{"formula": "tetragonal La5As4Sb", "sg": "I4/mmm, #139", "case": "ε_biax = +1.5% in the (001) plane", "xc": "SG4", "volume [A^3/atom]": 30}
{"formula": "C3Cl3N3", "sg": "C2/c", "xc": "rVV10", "volume [A^3/atom]": 17, "measured": "C3Cl3N3 (Pmmn): volume 21.63 Å³/atom (diffraction)"}
{"formula": "rhombohedral BaTl2Se2O8", "sg": "R-3m, #166", "xc": "HISS+SOC", "ΘD (elastic) [K]": 113.6}
{"formula": "tetragonal CaHfPb2O6", "sg": "P4mm, #99", "xc": "MACE-MPA-0 (machine-learned potential)", "wavenumber of the lowest-lying optical phonon at the Brillouin zone centre (negative if imaginary) [cm-1]": -72.20}
{"formula": "orthorhombic PbSnS2", "sg": "Amm2, #38", "case": "ε_biax = -1% in the (001) plane", "xc": "GW (G₀W₀@r2SCAN)", "calculated band-gap energy [eV]": 0.6, "measured": "unstrained PbSnS2 (Pnma): optical gap 1.05 eV"}
{"formula": "Ta4VFe", "sg": "C2/m", "xc": "PBEsol", "wavenumber of the lowest-lying optical phonon at the Brillouin zone centre (negative if imaginary) [cm-1]": 109.0}
{"formula": "monoclinic Hg2AlBi5", "sg": "Cm, #8", "case": "in the Hg2InBi5 lattice", "xc": "BEEF-vdW", "DOS near EF (about ±0.2 eV) [states/eV per atom]": 0.475}
{"formula": "rhombohedral InAlS3", "sg": "R3c, #161", "case": "ε_biax = +2% in the (0001) plane", "xc": "HSE06@PBE", "calculated minimum direct band gap [eV]": 2.552}
{"formula": "D03 Fe3Ge", "case": "ε_biax = +2% in the (110) plane", "xc": "HLE17", "net spin moment [μB per atom]": 1.8, "measured": "unstrained Fe3Ge (Fm-3m): saturation moment per atom 1.323 μB (saturation magnetisation)"}
{"formula": "cubic KBaP", "sg": "F-43m, #216", "case": "ε_biax = +1.2% in the (110) plane", "xc": "PBEsol", "E_strained − E_unstrained [meV atom⁻¹]": 1.174, "avg. in-plane stress (+ = tension) [GPa]": 0.518}
{"formula": "rock-salt mercury(II) sulfide", "sg": "Fm-3m, #225", "xc": "vdW-DF3-opt1", "volume [A^3/atom]": 21, "measured": "HgS (F-43m): volume 25.05 Å³/atom (diffraction)"}
{"formula": "Zr5Rh4Co", "sg": "P4/mmm", "xc": "PET-OMat-S (machine-learned potential)", "volume [A^3/atom]": 18}